{"compound": "InAl₃P₂Sb₂", "space_group": "P-4m2", "method": "GW (G0W0@r2SCAN)", "calculated smallest direct gap [eV]": 1.906}
{"compound": "Y₂In₂GaN₅", "space_group": "R-3m", "system": "-1.5% (10-10) biaxial strain", "method": "GW (G0W0@HSE06)", "calculated smallest direct gap [eV]": 2.511}
{"compound": "Pb₂Sb₂O₄BrCl", "space_group": "Amm2", "system": "uniaxially strained by +1.6% along [001], zero transverse strain", "method": "BEEF-vdW", "calculated smallest direct gap [eV]": 2.132}
{"compound": "RbLiSO₄", "space_group": "F-43m", "method": "r2SCAN+rVV10", "calculated smallest direct gap [eV]": 5.488}
{"compound": "LiIBr₂", "space_group": "P6₃/mmc", "system": "uniaxially strained by +2% along [1-100], zero transverse strain", "method": "revPBE0", "calculated smallest direct gap [eV]": 2.586}
{"compound": "Ba₄P₂O", "space_group": "Cmce", "system": "+1% (001) biaxial strain", "method": "B1WC", "calculated smallest direct gap [eV]": 1.667, "energy relative to the unstrained cell [meV/atom]": 0.782, "mean in-plane stress, positive in tension [GPa]": 0.590}
{"compound": "CaBe₂P₂", "space_group": "P-3m1", "method": "DD-RSH-CAM", "calculated smallest direct gap [eV]": 2.208}
{"compound": "Mg2Cd2SeS3", "space_group": "P1", "method": "HSE06", "calculated smallest direct gap [eV]": 2.705}
{"compound": "CdI2-type SnSe₂", "system": "+1.5% (0001) biaxial strain", "method": "GW (G0W0@HSE06)", "calculated smallest direct gap [eV]": 1.686, "measured": "unstrained SnSe2 (CdI2 type, P-3m1): smallest direct gap = 1.97 eV (single crystal, 77 K, allowed direct transitions, optical absorption edge)"}
{"compound": "Sr₂GeSe₃", "space_group": "P-3m1", "system": "lattice fixed to that of Sr₂SnSe₃", "method": "HSE12s", "calculated smallest direct gap [eV]": 2.236}
{"compound": "KBrF₂", "space_group": "P6₃/mmc", "method": "rMGGAC", "calculated smallest direct gap [eV]": 3.620}
{"compound": "Ga₃AlN₄", "space_group": "R3m", "method": "PBE0", "calculated smallest direct gap [eV]": 4.159, "measured": "Ga3AlN4 (alloy, P63mc): band gap = 3.95 eV (film, 106 nm, 300 K, spectroscopic ellipsometry)"}
{"compound": "GeSi3", "space_group": "Cmcm", "system": "-0.75% biaxial strain in the (001) plane", "method": "HLE17", "calculated smallest direct gap [eV]": 1.266}
{"compound": "LaTe₂", "space_group": "P2₁/c", "method": "HSE06", "remark": "doubtful: the gap is so narrow that the bands may be crossed or inverted", "calculated smallest direct gap [eV]": 0.826}
{"compound": "Rb₄Li₂BiSb", "space_group": "Amm2", "system": "-3% uniaxial deformation along [001]", "method": "HSE06", "calculated smallest direct gap [eV]": 1.206, "energy relative to the unstrained cell [meV/atom]": 1.860, "uniaxial stress, positive in tension [GPa]": -0.483}
{"compound": "B₄NPAs₂", "space_group": "Pm", "method": "HSE06", "calculated smallest direct gap [eV]": 0.937, "hole mass (harmonic mean over directions) [m_e]": 0.299}